Computed values

Cs3CaH5 (Immm) / an estimate of Ce³⁺'s light (r2SCAN+U ΔSCF and a learned potential's force constants) / estimated Stokes shift for trivalent cerium: 0.32 eV / estimated bandwidth of each component of the Ce³⁺ emission doublet at 300 K: 324 meV
Li3Ga3SiTe4S4 (P-4, tetragonal) / r2SCAN / total magnetic moment per atom: 0.00 μB per atom
hafnium zirconium iron silicide (HfZrFe4Si2) (P4/mmm, tetragonal), (113) facet, ISPIN = 1 / PBEsol / surface energy per unit area: 2.66 J/m2
potassium rhenium nitride (KReN2) (Cmce, orthorhombic) / r2SCAN+rVV10 / crystal density: 5.78 g/cm3 / formation energy ΔEcp relative to the most competing phases: 94 meV per atom / cohesive energy per atom: 4.94 eV/atom / density of states at the Fermi level: 0.12 per eV per atom
iron boride (Fe4B) (P-421c, tetragonal), (201) facet / r2SCAN / electron work function: 3.99 eV
MoSi2O7 (Ima2, orthorhombic) / r2SCAN+U / atomic volume: 15.2 Å3/atom
Li9Zn7N8 (F-43m) / r2SCAN / total magnetic moment per atom: 0.00 μB per atom
Sc2VO4 (P-1) / r2SCAN / shear modulus G: 88 GPa / Young modulus: 226 GPa
magnesium cadmium sulfide (Mg2CdS3) (I4/mmm, tetragonal), (112) facet / r2SCAN / surface energy per unit area: 0.58 J/m2
Ba2Sr2NiCu4Ga (P21/m, monoclinic) / r2SCAN / B0: 17 GPa
intermetallic Fe6Al7 (R-3m, rhombohedral) / r2SCAN / crystal density: 5.07 g/cm3 / formation energy ΔEcp relative to the most competing phases: 31 meV per atom / cohesive energy per atom: 4.30 eV/atom / density of states at the Fermi level: 0.30 per eV per atom
hexagonal SrMnO3 (P63/mmc, hexagonal) / HSE06 / calculated band gap: 3.53 eV; vs experimental value: SrMnO3 (4H hexagonal perovskite, P63/mmc): band gap 2.5 eV (film, UV-Vis transmission)